Computed values

L12 MnNi3 by HSE12s => N(E) within ~0.2 eV of EF 0.487 states/eV per atom, electron spin polarization in an energy window around EF -71.89 %, highest spin magnetic moment among all atomic sites 4.098 μ_B; vs experiment: ordered moment = 3.2 μB (for Mn, ordered alloy)
ZrAuGe2 (P4/mmm) by r2SCAN => formation energy from the elements -0.36 eV per atom
Ac4Se3SCl4 (P-43m) by r2SCAN => static relative permittivity 12.3
ScGaN2 (R-3m) by PBEsol => cell parameter a 3.106 Å, c 14.76 Å, ρ 5.765 g/cm3, average nearest-neighbor distance 2.162 Å
LuTiSbO6 (P312) by r²SCAN+D3(BJ) => formation energy from the elements -2.85 eV per atom
LiLuC2O6 (R-3), uniaxial strain ε = +2.4% along [0001] by r2SCAN => strain-induced change in total energy 1.549 meV/atom, σ_uniaxial (tensile > 0) 1.970 GPa
CaScGe2 (Amm2) by MACE-MPA-0 (machine-learned potential) (remark: without LO-TO splitting) => maximum zone-center phonon frequency (no LO-TO splitting) 230 1/cm
LaZr2Ir2 (I4/mmm), pressure: 1 GPa by r2SCAN => softest optical mode frequency at q = 0 (negative if unstable) 74.86 1/cm
β-cristobalite SiO2 (I-42d), +4.5% biaxial strain in the (100) plane by OFR2 => V/N 16.1 Å³ per atom; vs experiment: unstrained SiO2 (P3221): volume = 12.57 Å³/atom (diffraction)
Au3AgZn4 (R-3m), +1.12% shear deformation between [0001] and [11-20] by r2SCAN => softest optical mode frequency at q = 0 (negative if unstable) 38.13 1/cm
ScIr2Ga (Fm-3m) by r2SCAN => N(E) within ~0.2 eV of EF 0.095 states/eV per atom
Sc3AgAl2 (P4/mmm) by r²SCAN+rVV10 => V/N 19.4 Å³ per atom
ordered Al0.875In0.125 (Fm-3m) by SOGGA (remark: without LO-TO splitting) => maximum zone-center phonon frequency (no LO-TO splitting) 299 1/cm
Zr2TaIn (P4/mmm) by PET-OMat-S (machine-learned potential) => GH 35.88 GPa, Young's modulus (Voigt–Reuss–Hill average) 96.65 GPa, C11 130.5 GPa, C12 117.0 GPa, C13 86.38 GPa, C33 119.0 GPa
Mg2CoZn3 (R-3m) by HISS => calculated VBM–CBM gap 0.00 eV
V2GaC (R3m) by PBEsol => mean ρ0 × λ over crystal directions 12.72 10⁻¹⁶ Ω m², basal-plane ρλ 9.501 10⁻¹⁶ Ω m², ρλ product along [001] 39.41 10⁻¹⁶ Ω m², Poisson's ratio (Hill) 0.210, vL (polycrystal) 7.510 km/s, polycrystalline transverse sound velocity 4.551 km/s